DFT results

We ran r2SCAN+rVV10 on inverse spinel cupric ferrite in Imma, orthorhombic and found that its heat of formation is -1.32 eV per atom. Experimentally, CuFe2O4 (phase not stated) has a formation enthalpy of -966.5 kJ/mol (298 K).
We ran DFT (PBE) on trimanganese carbide in Pnma, orthorhombic and found that its heat of formation is -0.06 eV per atom. Experimentally, Mn3C (Pnma) has a formation enthalpy of -3.6 kcal/mol (298 K).
When Sr2CrVN5 in Cc, monoclinic is calculated with DFT (r2SCAN), the net spin moment is 0.00 μ_B/atom.
We ran r2SCAN+rVV10 on KTaBr6 in F-43m and found that its compression modulus is 13 GPa.
When MgIrPdGa in F-43m is calculated with DFT (PBE), the mass density is 10.97 g/cc, the E_hull (compound itself excluded from the hull) is 10 meV per atom, the cohesive energy is 4.35 eV per atom and the electronic DOS g(EF) is 0.40 per eV per atom.
We ran DFT (r2SCAN) on LiThON in Pnma, orthorhombic and found that its net spin moment is 0.00 μ_B/atom.
We ran hybrid DFT (HSE06) on Ra2BiO3I in P4/nmm and found that its calculated bandgap energy is 2.04 eV.
We ran DFT (r2SCAN) on Mg4Se3 in P-43m, cubic and found that its heat of formation is -1.04 eV per atom.
We ran DFT (r2SCAN) on V2Mn4AlSi in P4/mmm and found that its net spin moment is 1.12 μ_B/atom.
We ran r2SCAN+U+rVV10 on Tl2CoI4 in P2_1, monoclinic and found that its calculated Eg^dir is 2.28 eV.
When Li6Sb in Immm, orthorhombic is calculated with DFT (PBE), the mass density is 2.01 g/cc, the E_hull (compound itself excluded from the hull) is 152 meV per atom, the cohesive energy is 1.98 eV per atom and the electronic DOS g(EF) is 0.34 per eV per atom.
When LaMnSiN3 in Cm is calculated with DFT (r2SCAN), the largest local moment is 3.49 μB, the saturation magnetization is 0.00 T and the min(E_non-FM) − EFM is -306 meV per magnetic atom.
We ran DFT (PBE) on sodium triborate in C2, monoclinic and found that its net spin moment is 0.00 μ_B/atom.
We ran DFT (r2SCAN) on K2Sb2Si5O16 in P1 and found that its heat of formation is -2.29 eV per atom.
When BaCrRuH6 in Cc is calculated with DFT (r2SCAN), the volume is 11.4 Å³/atom.
We ran r2SCAN+U on uranium(V) oxide in C2/m, monoclinic and found that its heat of formation is -3.40 eV per atom.
When SmVO4 in I41/a is calculated with DFT (r2SCAN) (remark: 4f levels left out), the calculated Eg^dir is 3.32 eV.
We ran DFT (r2SCAN) on Sr4Ni2V2O11 in R-3m, rhombohedral and found that its mass density is 4.97 g/cc, its E_hull (compound itself excluded from the hull) is 45 meV per atom and its cohesive energy is 5.66 eV per atom.
When cubic lithium zinc antimonide is calculated with r2SCAN+rVV10, the heat of formation is -0.42 eV per atom.
We ran HSE06+D3 on TlCuFe2S4 in Fmm2, orthorhombic and found that its volume is 25.8 Å³/atom.
We ran DFT (r2SCAN) on Th4N4Se3 in Amm2, orthorhombic and found that its volume is 20.9 Å³/atom.
When mackinawite (iron monosulfide) (spin polarization neglected) is calculated with DFT (r2SCAN), the volume is 16.6 Å³/atom. In the lab, FeS (P4/nmm) shows a volume of 16.98 Å³/atom (diffraction).
When FrFeF4 in P-62m, hexagonal is calculated with r2SCAN+U, the net spin moment is 0.00 μ_B/atom.
We ran r2SCAN+rVV10 on TaNb6C in Cm, monoclinic and found that its volume is 16.5 Å³/atom.
We ran DFT (PBE) on CaLa2MgAl2 in P-3m1 and found that its mass density is 3.88 g/cc, its E_hull (compound itself excluded from the hull) is 19 meV per atom, its cohesive energy is 3.41 eV per atom and its electronic DOS g(EF) is 0.41 per eV per atom.
When Co2OF3 in P-3m1 is calculated with r2SCAN+rVV10, the largest local moment is 2.64 μB and the saturation magnetization is 0.00 T.
We ran r2SCAN+rVV10 on CoFeS2 in Pccm, orthorhombic and found that its heat of formation is -0.43 eV per atom.
We ran DFT (PBE) on CoNiB2 in I4_1md, tetragonal and found that its compression modulus is 278 GPa.
We ran DFT (r2SCAN) on CeFeB2 in Pnma, orthorhombic and found that its shear modulus μ is 109 GPa and its elastic modulus (E) is 270 GPa.
When LiBaRhF6 in F-43m, cubic is calculated with DFT (r2SCAN), the heat of formation is -2.94 eV per atom.
We ran r2SCAN+U on LiCrVO6 in P1 and found that its mass density is 2.40 g/cc and its E_hull (compound itself excluded from the hull) is 50 meV per atom.
We ran DFT (r2SCAN) on LiPdH3 in Pm-3m, cubic and found that its heat of formation is -0.30 eV per atom.